Simulation summary

DFT-HSE06 predicts that HfPuCa2N4 (space group P2/m, monoclinic) has a computed band gap of 1.10 eV.
DFT-HSE06 gives MnAg3Cl8 (space group C2/m, monoclinic) a computed band gap of 0.64 eV.
DFT-HSE06 predicts that HfTi2Te6 (space group P-31m) has a computed band gap of 0.00 eV.
DFT-HSE06 predicts that NiTiO3 (space group P1) has a computed band gap of 3.56 eV.
DFT-HSE06 gives SrKGeCl5 (space group C2/c, monoclinic) a computed band gap of 4.89 eV.
DFT-HSE06 gives VTiRbBr6 (space group C2/c, monoclinic) a computed band gap of 2.22 eV.
DFT-HSE06 gives TiNi2Si (space group P6_3/mmc, hexagonal) a computed band gap of 0.00 eV.
DFT-HSE06 gives C14H16O2Pd (space group C222_1, orthorhombic) a computed band gap of 2.99 eV.
DFT-HSE06 gives CdBrCl (space group P3m1, trigonal) a computed band gap of 4.20 eV.
DFT-HSE06 gives CePdSi (space group P63/mmc) a computed band gap of 0.00 eV.
DFT-HSE06 gives MnGdTlS3 (space group Cmcm, orthorhombic) a computed band gap of 2.76 eV.
DFT-HSE06 gives Sn3MnCsO8 (space group P1, triclinic) a computed band gap of 2.60 eV.
DFT-HSE06 gives Ba2GeAsP (space group P2_1/m, monoclinic) a computed band gap of 0.00 eV.
DFT-HSE06 predicts that MgAcLiSe3 (space group P2_1/m, monoclinic) has a computed band gap of 2.43 eV.
DFT-HSE06 predicts that Ir4Ru3Fe (space group C2/m, monoclinic) has a computed band gap of 0.00 eV.
GW (G0W0 from r²SCAN) gives Al2InAs3 (space group Cc, monoclinic) a computed band gap of 2.25 eV.
DFT-HSE06 gives Rh3NiSr4O12 (space group Im-3m, cubic) a computed band gap of 0.00 eV.
DFT-HSE06 gives SrPbO2H2Br2 (space group Cm, monoclinic) a computed band gap of 4.19 eV.
DFT-HSE06 gives Ho2Te5 (space group Cmcm) (remark: 4f levels left out) a computed band gap of 0.00 eV.
DFT-HSE06 gives AgRbGeF6 (space group P312, trigonal) a computed band gap of 5.00 eV.
DFT-HSE06 gives brucite-type MnO2H2 a computed band gap of 3.51 eV.
DFT-r2SCAN predicts that ScMg16Al12 (space group I-43m) has a computed band gap of 0.00 eV.
DFT-r2SCAN predicts that ZnSc2Se4O12 (space group Pc, monoclinic) has a computed band gap of 4.56 eV.
Experiment gives HgTlCl3 (Pnma) a band gap of 2.74 eV (single crystal, 292 K, optical absorption edge). DFT-HSE06 predicts that HgTlCl3 (space group Pnma, orthorhombic) has a computed band gap of 3.45 eV.